1. YAu (Cmcm, no. 63): r²SCAN density of states N(E) averaged over approximately E_F ± 0.2 eV 0.710 states/eV per atom, Fermi-surface average of v_F 3.750 10⁵ m/s
2. Si₃C₂ (Cm, no. 8): r²SCAN density of states N(E) averaged over approximately E_F ± 0.2 eV 0.133 states/eV per atom
3. ScInO₃ (R3̄, no. 148): PBEsol (remark: without LO-TO splitting) ω_max(Γ) 616 1/cm
4. VRhSb (F4̄3m, no. 216), at 2.5 gigapascals: LDA lowest q = 0 optical phonon frequency ν_opt (minus sign if imaginary) 211.7 1/cm
5. CrIr3 (Pm-3m): PBEsol cell volume per atom 13.5 Å3/atom
6. GeTiO₄ (Cmmm, no. 65): r²SCAN (remark: without LO-TO splitting) ω_max(Γ) 826 1/cm
7. ScTi (P6̄m2, no. 187), 1/1 SL: r²SCAN cell volume per atom 20.6 Å3/atom
8. CaMg₂As₂ (P3̄m1, no. 164), at the lattice parameters of CaMg₂P₂: HSE06 calculated smallest direct gap 2.891 eV
9. ZrTiSe2Te2 (P3m1): HSE06+D3(BJ) (remark: without LO-TO splitting) ω_max(Γ) 312 1/cm
10. AgTlTe (Cmcm, no. 63): r²SCAN cell volume per atom 28.8 Å3/atom [experimental value: AgTlTe (Pnma): volume = 27.44 Å³/atom (diffraction)]
11. Hg2Zn3Se4Te (R3m), -1% biaxial strain in the (0001) plane: PBEsol calculated VBM–CBM gap 0.00 eV
12. LaSb₂O₄I (P4/mmm, no. 123): MACE-MPA-0 (machine-learned potential) C44 13.42 GPa, Poisson's ratio ν_H in the Hill approximation 0.346, polycrystalline longitudinal sound velocity 4.182 km/s, aggregate shear-wave velocity V_S 2.027 km/s, Debye temperature from elastic constants 255.1 K